Computed values

CHGNet 0.3.0 (machine-learned potential) run on Mg5ZnO6 (C2/m), -3.6% strain applied along the [100] axis finished: volume = 10 Å³/atom
MS2 run on CdZnSSe (Pmm2) finished: calculated band gap = 1.2 eV; vs experimental value: Cd0.5Zn0.5S0.5Se0.5 (wurtzite, P63mc): band gap 2.45 eV (film, 300 K, optical transmission)
LDA run on ordered AlSe0.5S0.5 (P-6m2) finished: hole mass (harmonic mean over directions) = 0.465 m_e
PBEsol run on HfSnZr2O6Se2 (Fmm2) finished: mean electron effective mass = 0.38 m_e
PBEsol run on CoAlO3 (R-3), at a pressure of 6 GPa finished: mean electron effective mass = 1.72 m_e
PBE run on PbCdS2 (Cm) finished: calculated smallest direct gap = 1.341 eV
PBE run on CoNi3Si8 (Cmmm), +1% strain applied along the [001] axis finished: lattice constant a = 7.652 Å, lattice constant b = 10.72 Å, lattice constant c = 3.869 Å, density = 4.810 g/cm³, mean distance to the nearest neighbour = 2.325 Å, shortest distance from Si to its first shell of neighbours = 2.309 Å
GFN1-xTB (tight binding) run on B3 AlP finished: bulk modulus = 70 GPa; vs experimental value: bulk modulus 95 GPa
HSE06@PBE run on Zn2HgTe3 (I-4m2) finished: calculated band gap = 1.3 eV
GW (G₀W₀@PBE) run on HfZrO4 (P-4m2) finished: calculated smallest direct gap = 5.906 eV
PBEsol run on spinel Lu2CdSe4, under biaxial strain of +1% in the (110) plane finished: density = 6.820 g/cm³, mean distance to the nearest neighbour = 2.684 Å, shortest distance from Lu to its first shell of neighbours = 2.781 Å, longest distance from Lu to its first shell of neighbours = 2.788 Å, strain normal to the (110) plane = -0.978 %; vs experimental value: unstrained Lu2CdSe4 (spinel, Fd-3m): density 6.7 g/cm³
PET-OMat-S (machine-learned potential) run on CoAg3Cu2 (P4mm) finished: volume = 15 Å³/atom